{"formula": "ScInN2", "sg": "P4/mmm", "xc": "HSE06 hybrid DFT", "computed E_gap [eV]": 1.25}
{"formula": "LiCu3", "sg": "I4/mmm", "case": "(100) surface, 3.6 Å film", "xc": "PBEsol+D3(BJ)", "computed E_gap [eV]": 0.00}
{"formula": "GeSi3C3Sn", "sg": "R3m", "case": "(11-20) surface, 5.0 Å film", "xc": "GGA-PBE", "computed E_gap [eV]": 0.00}
{"formula": "molybdenum phosphide (MoP2)", "sg": "Cmc21, orthorhombic", "case": "(100)-oriented surface, 9.4 Å film", "xc": "GGA-PBEsol", "computed E_gap [eV]": 0.00, "experiment": "bulk MoP2 (orthorhombic Cmc21): band gap 0 eV (metallic, no gap)"}
{"formula": "Ge5Si(010) surface", "sg": "Imm2, orthorhombic", "case": "18.2 Å film, hydrogen-capped", "xc": "HSE06@PBE", "computed E_gap [eV]": 1.03}
{"formula": "lutetium sulfide (Lu2S3)", "sg": "R-3c, rhombohedral", "xc": "r2SCAN meta-GGA", "computed E_gap [eV]": 2.85, "experiment": "band gap 3.44 eV (295 K, optical absorption edge)"}
{"formula": "ordered HfSe0.5S1.5", "sg": "P-3m1, trigonal", "xc": "revPBE", "computed E_gap [eV]": 0.90}
{"formula": "MoSTe", "sg": "P63mc, hexagonal", "xc": "HSE06@PBE", "computed E_gap [eV]": 0.74}